| formula | symmetry | system | method | calculated smallest direct gap [eV] | measured |
|---|---|---|---|---|---|
| InSbSe$_{2}$Te | - | 2D slab | HSE06 | 1.640 | - |
| Ba2ZrSnO6 | Fm-3m | at 8 GPa | HSE06@PBE | 6.566 | BaZr0.5Sn0.5O3 (alloy, Pm-3m) at ambient pressure: band gap 4.2 eV (UV-vis diffuse reflectance at room temperature) |
| tetragonal Hf$_{2}$TiSnO$_{8}$ | #111 | - | PBEsol | 3.198 | - |
| tetragonal Rb$_{3}$Ca$_{2}$Cl$_{7}$ | #139 | (110)-plane biaxial strain: +2% | LDA | 4.717 | - |